- SrPdCu4 (P-6m2): rSCAN (remark: doubtful: it includes the strain energy of another functional's geometry) heat of formation -0.19 eV per atom
- NbW3Se7Te (P3m1): r²SCAN+D3(BJ) heat of formation -0.62 eV per atom
- Ga2Al4As3Sb3 (P3m1): DFT-PBEsol heat of formation -0.20 eV per atom
- SnSb4Se7 (P-3m1): DFT-PBEsol (remark: doubtful: it includes the strain energy of another functional's geometry) heat of formation -0.29 eV per atom
- Ti3ZrC3 (Cmcm): DFT-PBEsol heat of formation -0.82 eV per atom
- SrScAgSSe2 (Cmcm): DFT-HSE06 (remark: doubtful: it includes the strain energy of another functional's geometry) heat of formation -1.61 eV per atom
- SnSe (P-6m2): DFT-r2SCAN heat of formation -0.26 eV per atom [observed: SnSe (Pnma): formation enthalpy -89.96 kJ/mol]
- C4H5BrAtN3 (P-1): optB86b-vdW (remark: doubtful: it includes the strain energy of another functional's geometry) heat of formation -0.12 eV per atom
- VS (Pnma): optPBE-vdW (remark: doubtful: it includes the strain energy of another functional's geometry) heat of formation -1.00 eV per atom [observed: VS (phase not stated): formation enthalpy -45 kcal/mol (298 K)]
- Ti2ScN (R-3m): DFT-r2SCAN heat of formation -0.97 eV per atom
- MnFe2Si3 (Cmmm): DFT-PBEsol heat of formation -0.39 eV per atom
- Sc3Ti3FeBiSb (P-62c): DFT-PBEsol heat of formation -0.48 eV per atom
- BaSrAg2Te2F2 (P4mm): DFT-PBEsol heat of formation -1.95 eV per atom
- Sc2V3Rh (R-3m): DFT-PBEsol heat of formation -0.19 eV per atom
- Y4HfZr3O14 (R-3m): LAK (remark: doubtful: it includes the strain energy of another functional's geometry) heat of formation -3.89 eV per atom
- VMo2O8 (P-3m1): rev-vdW-DF2 heat of formation -2.18 eV per atom